formula & symmetry & case & theory & remark & result & experiment \\
\hline
ordered Sc0.5In0.5N & P-4m2 & +1% (001) biaxial strain & DFT-PBE & - & hole effective mass (harmonic mean over directions) 1.214 mₑ; strain energy 1.125 meV per atom; direction-averaged in-plane stress σip (positive for tension) 1.237 GPa & - \\
ZrTi2C3 & P-3m1 & - & DFT-r2SCAN & - & ΔEf -1.0 eV atom⁻¹ & - \\
rock-salt BaS & Fm-3m & +1.5% biaxial strain in the (111) plane, other dimensions held & DFT-r2SCAN & - & hole effective mass (harmonic mean over directions) 0.639 mₑ; strain energy 4.258 meV per atom; direction-averaged in-plane stress σip (positive for tension) 1.455 GPa & - \\
LuZnSn & F-43m & - & PET-OMAD-S (machine-learned potential) & - & lowest ω_opt(Γ) (< 0 if imaginary) 126.5 cm-1 & - \\
layered LCO & - & at a pressure of 10 GPa & DFT-r2SCAN & doubtful & hole effective mass (harmonic mean over directions) 3.164 mₑ & - \\
TiCuAl2 & P4/mmm & - & DFT-PBEsol & - & elastic modulus C13 101.1 GPa; elastic modulus C33 173.1 GPa; elastic modulus C44 112.2 GPa; free-carrier plasma energy averaged over all directions 4.686 eV; Drude ħω_p (ab-plane component) 4.990 eV; unscreened plasma frequency along c 4.011 eV & - \\
ordered Sn0.25Si0.75 & P-4m2 & -0.8% uniaxial strain parallel to [100] & GFN1-xTB (tight binding) & - & mean atomic volume 24 Å³ per atom & - \\
rocksalt zirconium mononitride & Fm-3m & -1% (001) biaxial strain & CHGNet 0.3.0 (machine-learned potential) & - & mean atomic volume 12 Å³ per atom & unstrained ZrN (Fm-3m): volume 11.99 Å³/atom (diffraction) \\
CaMg2As2 & P-3m1 & - & DFT-PBEsol & without LO-TO splitting & maximum zone-center phonon frequency (no LO-TO splitting) 278 cm-1 & - \\
VNbCN & R3m & on the lattice of TiNbCN & DFT-r2SCAN & - & DOS within ~0.2 eV of EF 0.440 states/eV per atom; average Fermi velocity 4.440 10⁵ m/s; free-carrier plasma energy averaged over all directions 4.870 eV; Drude ħω_p (ab-plane component) 5.483 eV; unscreened plasma frequency along c 3.317 eV; directionally averaged resistivity–mean free path product 10.13 10⁻¹⁶ Ω m² & - \\
PdSiGe & I-4m2 & - & DFT-PBEsol & - & DOS within ~0.2 eV of EF 0.520 states/eV per atom; average Fermi velocity 7.407 10⁵ m/s; Hill shear modulus 10.38 GPa; E_Hill 30.21 GPa; elastic modulus C11 136.1 GPa; elastic modulus C12 126.8 GPa & - \\
ordered Cd0.5Zn0.5S0.5Se0.5 & P3m1 & - & WC & - & theoretical band gap 0.7 eV & Cd0.5Zn0.5S0.5Se0.5 (wurtzite, P63mc): band gap 2.43 eV (film, 300 K, optical transmission) \\
Zn2SSe & P3m1 & -0.8% biaxial strain in the (0001) plane & DFT-PBEsol & - & lowest ω_opt(Γ) (< 0 if imaginary) 58.54 cm-1 & - \\
beta-sodium azide & - & at a pressure of 6 GPa & DFT-PBEsol & - & theoretical band gap 3.7 eV & - \\
HgZnTe2 & P3m1 & - & DFT-PBEsol & - & ΔEf -0.2 eV atom⁻¹ & - \\
PtCu3 & Pm-3m & - & DFT-PBE & doubtful & DOS within ~0.2 eV of EF 0.463 states/eV per atom; average Fermi velocity 5.173 10⁵ m/s & - \\
TiMoGe & R3m & - & MACE-MPA-0 (machine-learned potential) & doubtful: it relaxed to a cell whose proportions differ from the given one's by over 8%; without LO-TO splitting & maximum zone-center phonon frequency (no LO-TO splitting) 215 cm-1 & - \\
half-Heusler MgPtSb & F-43m & - & DFT-PBEsol & - & mean atomic volume 21 Å³ per atom & - \\
TiZr2NbN4 & P-6m2 & - & DFT-r2SCAN & - & incompressibility 279 GPa & - \\
ordered AlAs0.25Sb0.75 & P-4m2 & - & DFT (LDA) & - & hole effective mass (harmonic mean over directions) 0.183 mₑ & - \\
B1 strontia & - & under biaxial strain of +1% in the (111) plane, other dimensions fixed & PET-MAD-S 1.6+D3(BJ) (machine-learned potential) & - & strain energy 2.212 meV per atom; direction-averaged in-plane stress σip (positive for tension) 2.102 GPa & - \\
CsLaS2 & R-3m & - & TASK & doubtful & hole effective mass (harmonic mean over directions) 1.098 mₑ & - \\
WHfSi & I4mm & - & revPBE & - & ΔEf -0.2 eV atom⁻¹ & - \\
Al3NAs2 & I-4m2 & - & DFT-PBEsol & - & elastic modulus C33 109.6 GPa; elastic modulus C44 52.88 GPa; Poisson's ratio from the Hill-averaged bulk and shear moduli 0.289; empirical-model Hv 7.026 GPa; longitudinal wave speed cL in a polycrystal 6.404 km/s; polycrystalline transverse sound velocity 3.486 km/s & - \\
cubic gallium(III) phosphide & - & under biaxial strain of -3% in the (111) plane, other dimensions fixed & DFT-PBEsol & without LO-TO splitting & maximum zone-center phonon frequency (no LO-TO splitting) 385 cm-1 & unstrained GaP (F-43m): highest zone-centre phonon 364.8 cm⁻¹ (far-infrared ellipsometry) \\
lithium aluminum oxide & R-3m & lattice parameters set to LiRhO2 values & DFT-PBEsol & - & theoretical band gap 4.1 eV & - \\
KYTe2 & R-3m & lattice parameters set to KLaTe2 values & GW (G₀W₀@PBEsol) & - & theoretical band gap 2.7 eV & - \\
delta-hafnium mononitride & - & -1.2% (110) biaxial strain & PET-MAD-S 1.6 (machine-learned potential) & - & mean atomic volume 11 Å³ per atom & unstrained HfN (Fm-3m): volume 11.53 Å³/atom (diffraction) \\
rocksalt strontium selenide & Fm-3m & -1.6% uniaxial strain parallel to [110] & MACE-MPA-0 (machine-learned potential) & - & strain energy 1.660 meV per atom; longitudinal stress in uniaxial tension (+) or compression (−) -1.066 GPa & - \\
B2AsN & P-4m2 & - & DFT-HSE06 & - & theoretical min. direct gap 0.626 eV & - \\
hexagonal nickel(II) telluride & - & - & DFT-PBEsol & - & Drude ħω_p (ab-plane component) 5.619 eV; directionally averaged resistivity–mean free path product 7.996 10⁻¹⁶ Ω m²; basal-plane resistivity scaling figure of merit (ρ0λ) 9.499 10⁻¹⁶ Ω m²; ρλ along the c-axis 6.073 10⁻¹⁶ Ω m² & - \\
cubic boron arsenide & - & -1.6% (111) biaxial strain & optB88-vdW & - & hole effective mass (harmonic mean over directions) 0.241 mₑ; strain energy 7.999 meV per atom; direction-averaged in-plane stress σip (positive for tension) -5.911 GPa & - \\